{"formula": "Zn3Cd5Se4Te4", "sg": "Cm, monoclinic", "xc": "DFT (r2SCAN)", "average of the 4 shortest interatomic distances from the Cd site [angstrom]": 2.748}
{"formula": "RbMgCuTe2", "sg": "I-4m2, tetragonal", "xc": "DFT (r2SCAN)", "remark": "without LO-TO splitting", "highest optical phonon frequency at Γ [cm-1]": 286}
{"formula": "δ-tantalum nitride", "case": "at 7.5 GPa", "xc": "DFT-PBEsol", "atomic volume [Å3/atom]": 10.3, "experiment": "TaN (P6/mmm) at ambient pressure: volume = 11.31 Å³/atom (diffraction)"}
{"formula": "Mg2CdS2Te", "sg": "Cmc2_1, orthorhombic", "case": "ε_biax = +3% in the (001) plane", "xc": "hybrid DFT (HSE06)", "calculated lowest direct band-gap energy E_dir [eV]": 2.952, "energy difference ΔE with respect to the unstrained lattice [meV/atom]": 11.79, "mean in-plane normal stress in the tension-positive convention [GPa]": 2.386}
{"formula": "TiNi3Ge2", "sg": "P6_3/mmc, hexagonal", "case": "-0.8% [0001] uniaxial strain", "xc": "DFT-PBEsol", "calculated Eg [eV]": 0.00}
{"formula": "YPO4", "sg": "P6222", "xc": "TASK", "CBM effective mass [mₑ]": 0.76}
{"formula": "C2N2Se", "sg": "Cmce, orthorhombic", "case": "at 6 GPa", "xc": "r²SCAN+D3(BJ)", "atomic volume [Å3/atom]": 15.7, "experiment": "C2N2Se (Pbca) at ambient pressure: volume = 20.38 Å³/atom (diffraction)"}
{"formula": "NiPtO4", "sg": "P-3m1, trigonal", "case": "-2% [0001] uniaxial strain", "xc": "rVV10", "remark": "doubtful: the gap is so narrow that the bands may be inverted", "harmonic mean of the directional hole effective masses [mₑ]": 2.209}
{"formula": "Mn5Ni", "sg": "P-62m", "xc": "MS-B86bl", "calculated Eg [eV]": 0.00}
{"formula": "C6I2N4S2", "sg": "P2_1/c, monoclinic", "case": "at 6 GPa", "xc": "r²SCAN+D3(BJ)", "atomic volume [Å3/atom]": 14.2}
{"formula": "Co6NiTa2Si2", "sg": "P3m1, trigonal", "xc": "DFT (r2SCAN)", "atomic volume [Å3/atom]": 11.9}
{"formula": "CoNi3", "sg": "Pmmn", "xc": "EAM (force field)", "lowest optical-branch frequency at the BZ center (negative for an imaginary mode) [cm-1]": 134.5}
{"formula": "ZrPdAuIn", "sg": "F-43m, cubic", "xc": "hybrid DFT (HSE06)", "density of states within about 0.2 eV of the Fermi energy [states/eV per atom]": 0.316, "mean carrier speed at the Fermi energy [10⁵ m/s]": 7.881}
{"formula": "Ti3In5", "sg": "Cmmm, orthorhombic", "xc": "MACE-MPA-0 (machine-learned potential)", "compression modulus [GPa]": 79}
{"formula": "Ba2Cu2Cd2O5", "sg": "C2/m, monoclinic", "xc": "DFT (r2SCAN)", "CBM effective mass [mₑ]": 0.55}
{"formula": "Pb3MgS4", "sg": "P4/mmm, tetragonal", "xc": "DFT-PBEsol", "ΔHf [eV per atom]": -0.73}
{"formula": "Hf3NbO8", "sg": "Cmmm", "xc": "MACE-MPA-0 (machine-learned potential)", "atomic volume [Å3/atom]": 10.8}
{"formula": "Y3IrCuNiAl3", "sg": "P-62m, hexagonal", "xc": "PET-OMat-S (machine-learned potential)", "atomic volume [Å3/atom]": 19.1}
{"formula": "Al4B2N4AsP", "sg": "Cm, monoclinic", "xc": "DFT-PBEsol", "remark": "doubtful", "orientationally averaged electronic relative permittivity εr,∞": 7.201, "directionally averaged long-wavelength refractive index": 2.683}
{"formula": "Sc2GeSe4", "sg": "P-1, triclinic", "xc": "PET-OMat-S (machine-learned potential)", "arithmetic mean of the Voigt and Reuss shear moduli [GPa]": 24.24, "aggregate Young's modulus Y (VRH) [GPa]": 61.94, "largest normal-mode wavenumber at the simulation cell's Brillouin-zone center [cm-1]": 283.8, "relative energy vs. C2/m ordering [meV/atom]": 13.93, "isotropic Poisson ratio (VRH)": 0.278, "longitudinal wave velocity of the polycrystalline aggregate [km/s]": 4.137}
{"formula": "C4H10", "sg": "P2_1/c, monoclinic", "case": "at 2 GPa", "xc": "HSE06+D3", "calculated Eg [eV]": 8.88}
{"formula": "Cd3Hg3TeS3Se2", "sg": "Cm, monoclinic", "xc": "hybrid DFT (HSE06)", "calculated Eg [eV]": 0.48}
{"formula": "La2PbI2", "sg": "R-3m, rhombohedral", "case": "ε_biax = -1% in the (001) plane", "xc": "rev-vdW-DF2", "photon energy at which the absorption coefficient reaches 10 μm⁻¹ [eV]": 0.491, "R at 589 nm [%]": 28.29, "RI at 589 nm": 2.610, "extinction coefficient κ (λ = 589 nm)": 1.236, "RI at 193 nm": 1.186, "extinction coefficient κ (λ = 193 nm)": 1.879}
{"formula": "NaNCO", "sg": "R3m, rhombohedral", "xc": "CHGNet 0.3.0 (machine-learned potential)", "atomic volume [Å3/atom]": 14.7, "experiment": "volume = 13.93 Å³/atom (diffraction)"}
{"formula": "Sr3SnSe", "sg": "Pm-3m, cubic", "xc": "GAM", "compression modulus [GPa]": 24}
{"formula": "kesterite ZnCu2GeSe4", "xc": "DFT (r2SCAN)", "atomic volume [Å3/atom]": 21.8, "experiment": "ZnCu2GeSe4 (I-42m): volume = 21.73 Å³/atom (diffraction)"}
{"formula": "LiNi2", "sg": "Imma, orthorhombic", "xc": "DFT (r2SCAN)", "total magnetic moment per atom [μB/atom]": 0.35}
{"formula": "FeIr3Ga4", "sg": "Im-3m, cubic", "xc": "BEEF-vdW", "calculated Eg [eV]": 0.00}
{"formula": "hemusite (Cu6SnMoS8)", "case": "at 6 GPa", "xc": "DFT-PBEsol", "atomic volume [Å3/atom]": 17.8}
{"formula": "Al4Co5", "sg": "I4/mmm, tetragonal", "xc": "DFT-PBEsol", "density of states within about 0.2 eV of the Fermi energy [states/eV per atom]": 1.033, "spin polarisation in the vicinity of the Fermi level [%]": -48.70, "largest local spin magnetic moment μ_spin [μB]": 1.142}
{"formula": "ScPd2Ga4", "sg": "R-3m, rhombohedral", "case": "+2% [11-20] uniaxial strain", "xc": "DFT (r2SCAN)", "density of states within about 0.2 eV of the Fermi energy [states/eV per atom]": 0.316, "energy difference ΔE with respect to the unstrained lattice [meV/atom]": 2.266, "applied uniaxial stress (σ > 0 for tension) [GPa]": 2.190}
{"formula": "In3BN2As2", "sg": "Cm, monoclinic", "xc": "vdW-DF-cx", "remark": "doubtful: it includes the strain energy of another functional's geometry", "ΔHf [eV per atom]": -0.03}